Computed values

altaite (lead telluride) by rev-vdW-DF2 → unit-cell parameter a 6.515 Å, ρ 8.040 g/cm3, mean NN distance 3.258 Å, mean interatomic distance between tellurium and its 6 nearest neighbouring atoms 3.258 Å; vs lab value: a = 6.46 Å (single crystal, 300 K), density = 8242 kg/m³ (cubic, 300 K)
HfZrS3Se (space group P3m1), P substituting for S (site 1 of 3), 1 in 12 by PBE+D3(BJ) → unit-cell parameter a 3.638 Å, length of lattice vector c 11.45 Å, ⟨d⟩ from the doped site to its 3 NNs 2.572 Å, change in cell volume per atom -1.924 %
yttrium scandium indium nitride (YScInN3) (space group Imm2) by DFT-PBEsol → unit-cell parameter a 3.310 Å, b 4.694 Å, length of lattice vector c 9.823 Å, ρ 6.325 g/cm3, mean NN distance 2.286 Å, closest atom–atom distance 2.245 Å
LiBiO3 (lithium bismuthate) (space group R-3c) by DFT-PBEsol → unit-cell parameter a 5.405 Å, length of lattice vector c 14.22 Å, ρ 7.308 g/cm3, mean NN distance 1.952 Å, mean interatomic distance between lithium and its 3 nearest neighbouring atoms 1.912 Å
barium hafnium titanium oxide (Ba3HfTi2O9) (space group Pmm2) by DFT-r2SCAN → unit-cell parameter a 4.061 Å, b 12.07 Å, length of lattice vector c 4.131 Å
B3PN2 (space group Cmc21), Si substituting for B (4-fold site), 16.7% Si by DFT-r2SCAN → unit-cell parameter a 9.179 Å, b 4.783 Å, length of lattice vector c 4.548 Å, ⟨d⟩ from the doped site to its 2 NNs 1.904 Å, change in cell volume per atom 8.124 %
zirconium tin oxide (ZrSn3O8) (space group Immm), In on the Sn site (site 2 of 2), 1/6 substitution by DFT-r2SCAN → unit-cell parameter a 6.481 Å, b 6.816 Å, length of lattice vector c 6.819 Å, ⟨d⟩ from the doped site to its 6 NNs 2.153 Å, change in cell volume per atom 1.493 %
NiCu2 (space group Fm-3m) by DFT-PBE → unit-cell parameter a 5.493 Å, ρ 7.447 g/cm3, mean NN distance 2.378 Å, closest atom–atom distance 2.378 Å
copper cobalt bismuth oxide (CuCo2BiO4) (space group P-1), Pd on the Cu site, 1/4 substitution by DFT-PBEsol → unit-cell parameter a 2.935 Å, b 4.844 Å, length of lattice vector c 6.550 Å, ⟨d⟩ from the doped site to its 2 NNs 2.196 Å, change in cell volume per atom 0.328 %
H-phase AlCTi2 by DFT-PBEsol → unit-cell parameter a 3.038 Å, length of lattice vector c 13.64 Å; vs lab value: a = 3.04 Å (Cr2AlC type)
AsGa4P3 (space group Pmm2), Sn on the Ga site (next to 4 P), 25% Sn-doped by DFT (LDA) → unit-cell parameter a 3.886 Å, b 8.027 Å, length of lattice vector c 5.614 Å, ⟨d⟩ from the doped site to its 4 NNs 2.586 Å, change in cell volume per atom 8.312 %
NbMoSe3Te (space group P3m1) by PBE+D3(BJ) → unit-cell parameter a 3.389 Å, length of lattice vector c 12.92 Å, ρ 7.150 g/cm3, mean NN distance 2.592 Å, mean interatomic distance between tellurium and its 3 nearest neighbouring atoms 2.772 Å
ZrGeO4 (zirconium germanate) (space group I-4m2), Nb on the Zr site, 1/5 substitution by DFT (LDA) → unit-cell parameter a 3.790 Å, length of lattice vector c 10.15 Å, ⟨d⟩ from the doped site to its 6 NNs 2.002 Å, change in cell volume per atom -0.384 %
intermetallic Ag2Ga (space group P-62m) by DFT-r2SCAN → unit-cell parameter a 7.711 Å, length of lattice vector c 2.930 Å
indium gallium antimonide (In3Ga5Sb8) (space group Pm) by DFT-PBE → unit-cell parameter a 7.834 Å, b 4.504 Å, length of lattice vector c 14.94 Å
2H-gallium arsenide, Fe on the Ga site, 1/18 substitution by DFT-PBEsol → unit-cell parameter a 4.000 Å, length of lattice vector c 6.608 Å, ⟨d⟩ from the doped site to its 4 NNs 2.378 Å, change in cell volume per atom -0.515 %
barium strontium titanium oxide (Ba2SrTi3O9) (space group Cm), Fe on the Ti site (site 3 of 3), 1/6 substitution by DFT-PBE → unit-cell parameter a 9.905 Å, b 5.624 Å, length of lattice vector c 6.970 Å, ⟨d⟩ from the doped site to its 3 NNs 1.867 Å, change in cell volume per atom -0.531 %
Mo2S3Se (space group P-3m1) by PBE+D3(BJ) → unit-cell parameter a 3.179 Å, length of lattice vector c 24.45 Å
yttrium scandium aluminum nitride (YSc2AlN4) (space group P2/m) by DFT-PBEsol → unit-cell parameter a 5.506 Å, b 3.180 Å, length of lattice vector c 5.543 Å
Ge3Si4Sn (space group P3m1), B on the Si site (next to 4 Si), 1/16 substitution by DFT-PBEsol → unit-cell parameter a 3.941 Å, length of lattice vector c 13.11 Å, ⟨d⟩ from the doped site to its 4 NNs 2.128 Å, change in cell volume per atom -2.924 %
Nb2SC MAX phase (space group P63/mmc) by DFT-PBEsol → unit-cell parameter a 3.270 Å, length of lattice vector c 11.56 Å; vs lab value: a = 3.299 Å (293 K, powder XRD)
MgO (magnesium oxide) by DFT (LDA) → unit-cell parameter a 4.162 Å, ρ 3.714 g/cm3, mean NN distance 2.081 Å, closest atom–atom distance 2.081 Å; vs lab value: a = 4.216 Å (rock salt, powder, 298 K, X-ray diffraction), density = 3.58 g/cm³ (periclase, 298 K)
PtNiTe2 (space group R3m) by PBE+D3(BJ) → unit-cell parameter a 3.886 Å, length of lattice vector c 18.98 Å
molybdenum chromium silicide (MoCrSi2) (space group P2_1) by DFT-r2SCAN → unit-cell parameter a 4.721 Å, b 4.733 Å, length of lattice vector c 4.722 Å, ρ 6.426 g/cm3, mean NN distance 2.363 Å, conventional unit-cell parameter β 90.71 degrees